According to AM05, face-centered cubic elemental cadmium has a volume per atom of 20.8 Å^3/atom. In experiments on Cd (P63/mmc), the volume is 21.59 Å³/atom (diffraction). According to DFT (PBE), Ag2CoSn in #225 (remark: doubtful: the run may have ended in a false, metastable or unconverged electronic or spin state) has a volume per atom of 17.7 Å^3/atom. According to PET-OMAD-S (machine-learned potential), FeB-type HfSi in Pnma has a volume per atom of 16.7 Å^3/atom. Measurements on it find a volume of 16.97 Å³/atom (diffraction). According to DFT (PBEsol), strontium aluminum tantalate in #123 has a volume per atom of 12.0 Å^3/atom. At the MACE-MPA-0 (machine-learned potential) level, Cr3P in #82 (remark: doubtful) shows a volume per atom of 11.2 Å^3/atom. According to DFT (PBE), MgInAlO4 in #160 (6 GPa) has a volume per atom of 11.3 Å^3/atom. At the PET-OMAD-S (machine-learned potential) level, TiSiC2 in P3m1 (-2.4% biaxial strain in the (0001) plane) shows a volume per atom of 11.3 Å^3/atom. According to PET-OMAD-S (machine-learned potential), Cd3NSb in #47 has a volume per atom of 20.8 Å^3/atom.